Crystal, Symmetry, System, Functional, Remark, Result, observed
PbZnBiCl, P-6m2, +2% biaxial strain in the (0001) plane, rev-vdW-DF2, -, cell volume per atom 29 Å³ per atom, -
orthorhombic BaCoOS, "Cmcm, #63", spins alternating (100) planes, PBEsol, -, calculated density 5.551 g/cm3; ⟨dNN⟩ 2.224 angstrom, -
rhombohedral CSi, "R-3m, #166", -, PBEsol, -, softest optical mode frequency at q = 0 (negative if unstable) 190.2 cm^-1, -
tetragonal ordered Ba0.5Sr0.5TiO3, "I4mm, #107", +1.2% biaxial strain in the (001) plane, PBE, -, theoretical min. direct gap 1.754 eV, "Ba0.5Sr0.5TiO3 (alloy, Pm-3m): smallest direct gap 3.96 eV (film, optical transmittance)"
rhombohedral Al3As3B2Sb2, "R3m, #160", at 4 GPa, r2SCAN, -, theoretical energy band gap 0.0 eV, -
tetragonal ordered In0.5Sc0.5N, "P-4m2, #115", -, PBEsol, without LO-TO splitting, maximum zone-center phonon frequency (no LO-TO splitting) 589 cm^-1, -
tetragonal CuO2Zn, "P-4m2, #115", -, r2SCAN, -, net spin moment 0.2 μB per atom, -
rock-salt SZn, -, -, PBE, -, cell volume per atom 17 Å³ per atom, SZn (P63mc): volume 19.81 Å³/atom (diffraction)
ordered PbS0.5Se0.5, -, "two-dimensional (2D) nanosheet, +2% biaxial strain in its plane", r2SCAN, doubtful, CBM depth below vacuum 2.9 eV, -
MoRuN2, P-3m1, -, PBE, "doubtful: the cells may differ in a second way, such as a distortion that only some of them made, so their differences needn't come from the stated change", cell volume per atom 10 Å³ per atom, -
greenockite (CdS), -, +2.4% biaxial strain in the (11-20) plane, rSCAN, -, hole conductivity effective mass (directional harmonic mean) 0.379 m_e, unstrained CdS (P63mc): hole mass 0.8 m_e (density-of-states)
CrMnB8, C2/m, -1.2% uniaxial strain along [100], MACE-MPA-0 (machine-learned potential), -, cell volume per atom 7 Å³ per atom, -